Simulation summary

SnAg₄Pd₂Mg₈Si (C2/m)
functional: DFT (PBEsol)
electronic density of states near the Fermi level (within about 0.4 eV): 0.292 states/eV per atom
mixing enthalpy with respect to R-3m Mg₄PdAg₂Sn and R-3m Mg₄PdAg₂Si: 0.818 meV per atom

titanium niobium selenide (TiNbSe) (P4/nmm), P_Se center, 1 in 8
functional: HSE06+D3(BJ)
electronic density of states near the Fermi level (within about 0.4 eV): 0.477 states/eV per atom

intermetallic FePtNi₂ (P4/mmm)
functional: DFT (PBEsol)
electronic density of states near the Fermi level (within about 0.4 eV): 0.931 states/eV per atom
spin polarization around the Fermi energy: -54.03 %
largest atomic spin magnetic moment: 3.036 Bohr magnetons

intermetallic Ta₄WRu₃ (I4/mmm)
functional: hybrid DFT (HSE06)
electronic density of states near the Fermi level (within about 0.4 eV): 0.577 states/eV per atom

FePt6 (Immm)
functional: DFT (PBEsol)
electronic density of states near the Fermi level (within about 0.4 eV): 1.194 states/eV per atom
spin polarization around the Fermi energy: -2.12 %
largest atomic spin magnetic moment: 3.019 Bohr magnetons

SnGe (Cm)
functional: PBEsol+D3(BJ)
electronic density of states near the Fermi level (within about 0.4 eV): 0.109 states/eV per atom

tantalum vanadium germanide (TaVGe) (P-62m), Cr_V center, 1 in 9
functional: DFT (r2SCAN)
electronic density of states near the Fermi level (within about 0.4 eV): 0.449 states/eV per atom
spin polarization around the Fermi energy: -19.40 %
total spin magnetic moment of the cell: 11.56 Bohr magnetons
largest atomic spin magnetic moment: 2.666 Bohr magnetons

intermetallic HfTi₅Ga₆ (Immm), Ti_Ga (q = 0) center (next to 4 Ga, 1 Hf and 7 Ti), 36-atom cell
functional: r²SCAN+SOC
electronic density of states near the Fermi level (within about 0.4 eV): 0.734 states/eV per atom

palladium silicide (Pd₂Si) (P31m), Bi_Pd center (4-fold site), 1 in 18
functional: BLYP
electronic density of states near the Fermi level (within about 0.4 eV): 0.277 states/eV per atom

Cu3Au-type Pt₃V, Hf_Pt center, 1 in 24
functional: hybrid DFT (HSE06)
electronic density of states near the Fermi level (within about 0.4 eV): 0.366 states/eV per atom
spin polarization around the Fermi energy: 27.46 %
total spin magnetic moment of the cell: 13.71 Bohr magnetons
largest atomic spin magnetic moment: 1.920 Bohr magnetons

intermetallic FeGa (R-3m), Cr_Fe center (site 2 of 3), 1 in 13
functional: DFT (r2SCAN)
electronic density of states near the Fermi level (within about 0.4 eV): 0.529 states/eV per atom
spin polarization around the Fermi energy: -29.42 %
total spin magnetic moment of the cell: 28.56 Bohr magnetons
largest atomic spin magnetic moment: 2.639 Bohr magnetons

zirconium indium antimonide (ZrInSb₂) (Amm2), Ti_Zr center, 1 in 6
functional: DFT-LDA
electronic density of states near the Fermi level (within about 0.4 eV): 0.398 states/eV per atom

intermetallic Y₈Sn₅Bi (I-4), V_Y (q = 0) center (site 1 of 2), 28-atom cell
functional: DFT-LDA
electronic density of states near the Fermi level (within about 0.4 eV): 0.488 states/eV per atom

intermetallic NbMn (Pm-3m)
functional: DFT-LDA
electronic density of states near the Fermi level (within about 0.4 eV): 0.546 states/eV per atom

intermetallic Pt₈In (I4/mmm)
functional: vdW-DF-C09
electronic density of states near the Fermi level (within about 0.4 eV): 0.996 states/eV per atom

intermetallic TaRuNiCu (Pmmm)
functional: hybrid DFT (HSE06)
electronic density of states near the Fermi level (within about 0.4 eV): 0.242 states/eV per atom

intermetallic Ir₂AuZn₄ (Cmmm)
functional: vdW-DF-C09
electronic density of states near the Fermi level (within about 0.4 eV): 0.299 states/eV per atom

sodium gold germanide (NaAuGe) (Imm2), Zn_Au center, 1 in 8
functional: r²SCAN+SOC
electronic density of states near the Fermi level (within about 0.4 eV): 0.249 states/eV per atom

tantalum palladium telluride (TaPd₆Te) (P4/mmm), Pd_Te (q = 0) center, 32-atom cell
functional: MS0
electronic density of states near the Fermi level (within about 0.4 eV): 0.501 states/eV per atom

intermetallic ScMo₅ (Cmmm)
functional: hybrid DFT (HSE06)
electronic density of states near the Fermi level (within about 0.4 eV): 0.479 states/eV per atom

titanium germanide (Ti₅Ge₃) (P6₃/mcm), Rh_Ti center (15-fold site), 1 in 20
functional: hybrid DFT (HSE06)
electronic density of states near the Fermi level (within about 0.4 eV): 0.480 states/eV per atom

yttrium gallium nitride (Y₄GaN₃) (P6₃/mmc), Nᵢ (q = 0) center, 48-atom cell
functional: mBEEF
electronic density of states near the Fermi level (within about 0.4 eV): 0.236 states/eV per atom

intermetallic CoPd₃ (P4/mmm)
functional: DFT (PBEsol)
electronic density of states near the Fermi level (within about 0.4 eV): 1.159 states/eV per atom
spin polarization around the Fermi energy: -41.39 %
largest atomic spin magnetic moment: 2.059 Bohr magnetons
measured: CoPd3 (alloy, Fm-3m): ordered moment 2 μB (for Co, neutron diffuse scattering)

Au2Zn2In (P4/mbm), neutral In-on-Zn antisite, 30-atom cell
functional: r²SCAN+D3(BJ)
electronic density of states near the Fermi level (within about 0.4 eV): 0.302 states/eV per atom